Computed values

With DFT-LDA, we obtain for a cesium substitutional on barium in BaGe in No. 63 (1 in 16) a lattice constant a of 4.957 angstrom, a cell parameter along the b axis of 11.87 angstrom, a c lattice constant of 4.165 angstrom, a ⟨d⟩ from the doped site to its 15 NNs of 3.809 angstrom and an atomic volume change ΔΩ/Ω0 of 0.780 %. Calculations on a silver substitutional on zinc (site 1 of 4) in MgBeZn4Se6 in No. 156 (1 in 12) with GGA-PBEsol yield a lattice constant a of 3.957 angstrom, a c lattice constant of 19.65 angstrom, a ⟨d⟩ from the doped site to its 4 NNs of 2.546 angstrom and an atomic volume change ΔΩ/Ω0 of 0.564 %. Calculations on a phosphorus substitutional on nitrogen (next to 1 Ti and 5 Zr) in Zr3TiN4 in No. 123 (1 in 16) with r2SCAN meta-GGA yield a lattice constant a of 3.241 angstrom, a c lattice constant of 9.096 angstrom, a ⟨d⟩ from the doped site to its 6 NNs of 2.409 angstrom and an atomic volume change ΔΩ/Ω0 of 3.526 %. Calculations on a molybdenum substitutional on vanadium in Ti3V2Si3 in No. 193 (1 in 8) with DFT-LDA yield a lattice constant a of 7.236 angstrom, a c lattice constant of 4.872 angstrom, a ⟨d⟩ from the doped site to its 8 NNs of 2.536 angstrom and an atomic volume change ΔΩ/Ω0 of 0.795 %. Calculations on Ga substituting for Si in BaAlSi in P-6m2 (25% Ga) with r2SCAN meta-GGA yield a lattice constant a of 4.349 angstrom, a c lattice constant of 5.196 angstrom, a ⟨d⟩ from the doped site to its 3 NNs of 2.508 angstrom and an atomic volume change ΔΩ/Ω0 of 1.900 %. Calculations on Ba2TiSnO6 in No. 225 with GGA-PBEsol yield a lattice constant a of 8.089 angstrom. With GGA-PBEsol, we obtain for an atomically thin sheet of ZrSnSe4 a lattice constant a of 3.735 angstrom, a cell parameter along the b axis of 6.649 angstrom and a thickness between the outermost atoms of 3.191 angstrom. With GGA-PBEsol, we obtain for a manganese substitutional on copper in wurtzite CuI (1 in 18) a lattice constant a of 4.203 angstrom, a c lattice constant of 6.929 angstrom, a ⟨d⟩ from the doped site to its 4 NNs of 2.655 angstrom and an atomic volume change ΔΩ/Ω0 of 0.899 %. With GGA-PBEsol, we obtain for Ni2Cu5 in No. 12 a lattice constant a of 8.273 angstrom, a cell parameter along the b axis of 2.496 angstrom, a c lattice constant of 7.481 angstrom, a ρ of 9.399 g cm⁻³, an average nearest-neighbor distance of 2.478 angstrom and an interaxial angle β in the conventional cell of 95.68 degrees. Calculations on La3LuO6 in No. 8 with DFT-LDA yield a lattice constant a of 13.36 angstrom, a cell parameter along the b axis of 3.836 angstrom and a c lattice constant of 6.542 angstrom. In experiments on PtSn4 (Ccce), a = 6.421, b = 11.359, c = 6.377 Å (orthorhombic PtSn4 type, single crystal, 300 K, Ccca setting, single-crystal X-ray diffraction, on the paper's own axes). Calculations on PtSn4 in Ccce with r2SCAN meta-GGA yield a lattice constant a of 6.481 angstrom, a cell parameter along the b axis of 11.51 angstrom, a c lattice constant of 6.431 angstrom, a ρ of 9.272 g cm⁻³, an average nearest-neighbor distance of 2.799 angstrom and an average distance from Pt to its 8 nearest neighbors of 2.809 angstrom. With r2SCAN meta-GGA, we obtain for Ga5AlN4As2 in No. 156 a lattice constant a of 3.433 angstrom and a c lattice constant of 17.25 angstrom. With PBE+D3(BJ), we obtain for MoSeTe in P21/m a lattice constant a of 6.142 angstrom, a cell parameter along the b axis of 3.343 angstrom, a c lattice constant of 13.29 angstrom, a ρ of 7.419 g cm⁻³, an average nearest-neighbor distance of 2.615 angstrom and an interaxial angle β in the conventional cell of 97.06 degrees. Calculations on an oxygen substitutional on nitrogen in HfWN2 in No. 187 (1 in 18) with GGA-PBE yield a lattice constant a of 2.975 angstrom, a c lattice constant of 5.731 angstrom, a ⟨d⟩ from the doped site to its 7 NNs of 2.353 angstrom and an atomic volume change ΔΩ/Ω0 of 0.299 %. Calculations on a vanadium substitutional on chromium in Li2CrO4 in No. 63 (12.5% V) with r2SCAN meta-GGA yield a lattice constant a of 5.683 angstrom, a cell parameter along the b axis of 8.453 angstrom, a c lattice constant of 6.242 angstrom, a ⟨d⟩ from the doped site to its 4 NNs of 1.707 angstrom and an atomic volume change ΔΩ/Ω0 of 0.503 %. With GGA-PBEsol, we obtain for Li2TaNbO6 in No. 38 a lattice constant a of 5.628 angstrom, a cell parameter along the b axis of 6.562 angstrom, a c lattice constant of 7.539 angstrom, a ρ of 4.577 g cm⁻³, an average nearest-neighbor distance of 1.897 angstrom and a min. internuclear distance of 1.776 angstrom. With GGA-PBEsol, we obtain for Al3AsSb2 in No. 8 a lattice constant a of 7.348 angstrom, a cell parameter along the b axis of 12.74 angstrom and a c lattice constant of 4.250 angstrom. As measured, TiSeTe (CdI2 type, P-3m1) has a density of 5.79 g/cm³ (X-ray diffraction). Calculations on TiSeTe in No. 156 with PBE+D3(BJ) yield a lattice constant a of 3.573 angstrom, a c lattice constant of 6.200 angstrom, a ρ of 6.163 g cm⁻³, an average nearest-neighbor distance of 2.606 angstrom and an average interlayer spacing of 6.200 angstrom. With GGA-PBEsol, we obtain for Si substituting for N in Ga4NPAs2 in I-4 (1 in 4) a lattice constant a of 5.366 angstrom, a c lattice constant of 10.76 angstrom, a ⟨d⟩ from the doped site to its 4 NNs of 2.346 angstrom and an atomic volume change ΔΩ/Ω0 of 4.108 %. Calculations on Pt4GeSi3 in No. 6 with GGA-PBE yield a lattice constant a of 5.709 angstrom, a cell parameter along the b axis of 3.648 angstrom, a c lattice constant of 6.052 angstrom and an interaxial angle β in the conventional cell of 90.16 degrees. With GGA-PBEsol, we obtain for PbMgSSe in No. 160 a lattice constant a of 3.983 angstrom, a c lattice constant of 19.98 angstrom, a ρ of 6.214 g cm⁻³, an average nearest-neighbor distance of 2.760 angstrom and a min. internuclear distance of 2.645 angstrom. Measurements on WO2 (P21/c) find a density of 10.8 g/cm³. Calculations on rutile WO2 with r2SCAN meta-GGA yield a lattice constant a of 4.965 angstrom, a c lattice constant of 2.677 angstrom, a ρ of 10.86 g cm⁻³, an average nearest-neighbor distance of 1.962 angstrom and an average distance from W to its 6 nearest neighbors of 2.019 angstrom. Calculations on a silicon substitutional on carbon in Zr2CSn MAX phase (1 in 8) with GGA-PBE yield a lattice constant a of 3.415 angstrom, a c lattice constant of 14.77 angstrom, a ⟨d⟩ from the doped site to its 6 NNs of 2.500 angstrom and an atomic volume change ΔΩ/Ω0 of 2.714 %. Calculations on an iridium substitutional on ruthenium in RuNiSi4 in No. 65 (under +3% of biaxial strain in the (110) plane ({100} on the underlying cubic axes), 1 in 4) with GGA-PBE yield a lattice constant a of 5.303 angstrom, a cell parameter along the b axis of 5.655 angstrom, a c lattice constant of 5.846 angstrom, a ⟨d⟩ from the doped site to its 8 NNs of 2.493 angstrom and an atomic volume change ΔΩ/Ω0 of 0.337 %.